NbO in Pm-3m, +1% uniaxial strain along [111], other dimensions held / PBEsol / ab-plane electron-phonon resistivity at 300 K: 15.29 micro-ohm cm / e-ph resistivity at 300 K (I ∥ c): 15.43 micro-ohm cm / λ$_e$-ph: 0.474 / electron mean free path at 300 K: 8.867 nm [experiment: unstrained NbO (Pm-3m): resistivity = 21 μΩ cm (295 K), resistivity = 20 μΩ cm (300 K, approximate, NbOx with x 0.98 to 1.02)]
MoPt$_3$ in P4/mmm / PBEsol (remark: doubtful) / ab-plane electron-phonon resistivity at 300 K: 7.133 micro-ohm cm / e-ph resistivity at 300 K (I ∥ c): 16.57 micro-ohm cm / λ$_e$-ph: 0.370 / electron mean free path at 300 K: 8.957 nm